At the r2SCAN+rVV10 level, Cu3Ni [Pm-3m] (remark: doubtful) shows a mean Fermi velocity ⟨vF⟩ of 5.177 10⁵ m/s.
At the GGA-PBEsol level, SnCdSeTe [R3m] shows a mean Fermi velocity ⟨vF⟩ of 4.831 10⁵ m/s.
At the GGA-PBE level, titanium monosulfide [P-6m2] shows a mean Fermi velocity ⟨vF⟩ of 2.294 10⁵ m/s.
According to GGA-PBE, CdSe [Fm-3m] has a mean Fermi velocity ⟨vF⟩ of 4.270 10⁵ m/s.
At the PW91 level, hexagonal close-packed technetium (remark: doubtful) shows a mean Fermi velocity ⟨vF⟩ of 5.015 10⁵ m/s.
According to optB88-vdW, PbSiGe2 [P3m1] (remark: doubtful) has a mean Fermi velocity ⟨vF⟩ of 4.502 10⁵ m/s.
At the PBE+D3 level, L12 CuAu3 shows a mean Fermi velocity ⟨vF⟩ of 9.097 10⁵ m/s.
At the WC level, B2 MgPd (remark: doubtful) shows a mean Fermi velocity ⟨vF⟩ of 7.906 10⁵ m/s.
According to WC, L12 Cu3Au [Pm-3m] (remark: doubtful) has a mean Fermi velocity ⟨vF⟩ of 8.389 10⁵ m/s.
According to GGA-PBEsol, PtCoO2 [R-3m] has a mean Fermi velocity ⟨vF⟩ of 6.388 10⁵ m/s.
At the BLYP level, LuIn3 [Pm-3m] (remark: doubtful) shows a mean Fermi velocity ⟨vF⟩ of 7.411 10⁵ m/s.
At the rev-vdW-DF2 level, silver shows a mean Fermi velocity ⟨vF⟩ of 14.33 10⁵ m/s.
According to WC, Sn2CGe [R3m] (remark: doubtful) has a mean Fermi velocity ⟨vF⟩ of 4.661 10⁵ m/s.
According to GGA-PBE, Re2Cr [P-3m1] (remark: doubtful) has a mean Fermi velocity ⟨vF⟩ of 4.262 10⁵ m/s.
At the GGA-PBEsol level, L12 TiPd3 [Pm-3m] shows a mean Fermi velocity ⟨vF⟩ of 2.536 10⁵ m/s.
According to DFT-LDA, γ-CuTi-type TiAg (remark: doubtful) has a mean Fermi velocity ⟨vF⟩ of 2.518 10⁵ m/s.
At the LDA (VWN) level, Janus PtSSe shows a mean Fermi velocity ⟨vF⟩ of 4.123 10⁵ m/s.
According to GGA-PBE, EuSrO2 [P4/mmm] has a mean Fermi velocity ⟨vF⟩ of 1.124 10⁵ m/s and a max. atomic spin moment ms of 6.609 μB.
According to r²SCAN, hexagonal close-packed rhenium (remark: doubtful) has a mean Fermi velocity ⟨vF⟩ of 5.353 10⁵ m/s.
According to DFT-LDA, FePtNi2 [Pmmm] has a mean Fermi velocity ⟨vF⟩ of 2.506 10⁵ m/s, a near-EF spin polarization of -40.51 %, a Hill-averaged shear modulus GH of 92.39 GPa, a Young's modulus (Voigt–Reuss–Hill average) of 246.6 GPa, a max. atomic spin moment ms of 2.645 μB and a polycrystalline Poisson's ratio ν (Hill average) of 0.335.
According to GGA-PBE, WC-type vanadium nitride has a mean Fermi velocity ⟨vF⟩ of 2.400 10⁵ m/s.
According to GGA-PBE, CaEu [P-6m2] has a mean Fermi velocity ⟨vF⟩ of 2.453 10⁵ m/s, a Hill-averaged shear modulus GH of 8.20 GPa, a Young's modulus (Voigt–Reuss–Hill average) of 20.82 GPa, an elastic stiffness c11 of 27.03 GPa, an elastic stiffness c12 of 14.73 GPa and an elastic stiffness c13 of 4.22 GPa.
According to DFT-LDA, full-Heusler Co2FeAl has a mean Fermi velocity ⟨vF⟩ of 4.947 10⁵ m/s and a max. atomic spin moment ms of 2.605 μB. In experiments on CoFe0.5Al0.5 (Pm-3m), the ordered moment is 2.68 μB (film, 10 nm, for Fe, 300 K, XMCD sum rules).
At the GGA-PBE level, CoNiAl2 [P4/mmm] (remark: doubtful) shows a mean Fermi velocity ⟨vF⟩ of 3.521 10⁵ m/s.